vacancy-ordered double perovskite SnCs2I6 was studied in DFT (PBE), where its cell volume per atom equals 48.5 Å^3/atom. When it is measured, the volume is 43.67 Å³/atom (293 K, diffraction).
An As(N) center in AlN (1/18 substitution) was studied in revPBE (remark: doubtful: it includes the strain energy of another functional's geometry), where its ΔE_sub equals 4.86 eV.